PBEsol gives the (0001) surface plane of rhombohedral SmOF (film 6.4 angstroms in thickness) a net magnetic moment μ of 1.7 μ_B/atom.

r2SCAN gives palladium-site iron (site 1 of 3) in Pd3CuSe6 (R3) (substituted fraction x = 1/12) a lattice parameter along the a axis of 6.406 angstrom, a c-axis length of 16.68 angstrom, a mean distance between the dopant and its 6 nearest neighbours of 2.410 angstrom and a lattice volume change on a per-atom basis of -1.334 %.

PBEsol gives iridium-site gold (site 1 of 2) in Hf2Ir2CoNiAl2 (P-4m2) (substituted fraction x = 1/8) (remark: doubtful) a net spin magnetic moment per cell of 3.627 Bohr magnetons.

r2SCAN+SOC gives a neutral V vacancy (site 4 of 7) in V15W (Cmmm) (32-atom cell) a density of electronic states g(E) within roughly 0.4 eV on either side of the Fermi level of 1.434 states/eV per atom.

When undoped SrTiO3 (perovskite, Pm-3m) is measured, the band gap is 3.25 eV (ellipsometry). evGW@r2SCAN predicts that oxygen-site nitrogen (5-fold site) in SrTiO3 (Imma) (dopant: N, 4.17%) has a calculated largest eigenvalue gap in the neighborhood of the Fermi level of 1.820 eV and a calculated occupied-unoccupied gap of 1.615 eV.

PBEsol gives the (110) surface plane of MnCoO4 (Imma) (film 6.0 angstroms in thickness) (remark: doubtful) a net magnetic moment μ of 0.1 μ_B/atom.

In experiments on As2O3 (P21/c), the volume is 15.30 Å³/atom (diffraction). HSE06+D3 gives As2O3 (P2_1) a volume per atom of 17 Å³ per atom.

optB88-vdW predicts that La2Pd3NiGa2 (P3m1) has a density of electronic states g(E) within roughly 0.4 eV on either side of the Fermi level of 0.606 states/eV per atom.

PBEsol predicts that germanium-site copper in Ba5SnGe2 (Fmmm) (substituted fraction x = 1/8) has a density of electronic states g(E) within roughly 0.4 eV on either side of the Fermi level of 0.626 states/eV per atom, a spin polarization near the Fermi level of 8.89 % and a maximum local spin moment of 0.024 Bohr magnetons.

r2SCAN predicts that Mn substituting for W in BaW2O6 (C2/m) (1 in 8) has a substitutional energy of -0.5 eV.

BEEF-vdW gives Se substituting for S in Y6ZnTe3S2 (C2/m) (1 in 6) (remark: doubtful: it includes the strain energy of another functional's geometry) a substitutional energy of 0.5 eV.

PBEsol predicts that TaRhCoZn (F-43m) has a density of electronic states g(E) within roughly 0.2 eV on either side of the Fermi level of 0.720 states/eV per atom, a mean Fermi velocity ⟨v_F⟩ of 2.671 10⁵ m/s, a spin polarization near the Fermi level of 22.55 % and a maximum local spin moment of 0.532 Bohr magnetons.

r2SCAN+SOC gives the (010) surface plane of Sc7Rh2Se2 (Imm2) (film 21.0 angstroms in thickness) an electron work function of 3.8 eV.

r2SCAN predicts that Zn substituting for Cu in Cu2HgSnS2Te2 (C2) (1 in 8) has a substitutional energy of -0.2 eV.

PBEsol predicts that a neutral O interstitial in PbZrO3 (P21/c) (40-atom cell, from the pure elements) has a formation energy of 0.8 eV.

PBEsol gives a neutral uranium vacancy in UMn4P2 (P4_2/mnm) (cell size N_atoms = 28) (remark: doubtful) a density of electronic states g(E) within roughly 0.4 eV on either side of the Fermi level of 1.281 states/eV per atom, a spin polarization near the Fermi level of -4.54 %, a net spin magnetic moment per cell of 0.838 Bohr magnetons and a maximum local spin moment of 1.117 Bohr magnetons.

PBEsol predicts that a neutral Ga vacancy in HfRh2Ga (I4/mmm) (32-atom cell, from the pure elements) has a formation energy of 2.9 eV.

optB88-vdW gives LaAg3Al (I4mm) a density of electronic states g(E) within roughly 0.4 eV on either side of the Fermi level of 0.727 states/eV per atom.

HSE06 gives vanadium-site chromium in A15 V3Co (substituted fraction x = 1/24) a density of electronic states g(E) within roughly 0.4 eV on either side of the Fermi level of 0.590 states/eV per atom.

HSE06 predicts that a neutral silicon vacancy (site 1 of 3) in La2Pt3AgSi4 (P-4m2) (40-atom simulation cell, with respect to the elemental phases) (remark: doubtful: it includes the strain energy of another functional's geometry) has a formation energy of 2.1 eV.

r2SCAN predicts that palladium-site antimony in pyrite-type PdSe2 (substituted fraction x = 1/8) has a substitutional energy of 1.3 eV.

r2SCAN predicts that neutral copper on the platinum site (5-fold site) in Y2Pt3CuGa4 (P-4m2) (cell size N_atoms = 30) has an average outward breathing displacement of the defect's nearest neighbours of -0.079 angstrom and a maximum displacement of a host atom from its unrelaxed position of 0.087 angstrom.

r2SCAN+D3(BJ)-ATM predicts that a neutral Sc vacancy in ScPd6Sb (P4/mmm) (32-atom cell, from the pure elements) has a formation energy of 4.5 eV.

PBEsol+D3 predicts that a neutral Ga vacancy (site 2 of 2) in GaAlSb2 (P-4m2) (48-atom cell, from the pure elements) (remark: doubtful: it includes the strain energy of another functional's geometry) has a formation energy of 2.2 eV.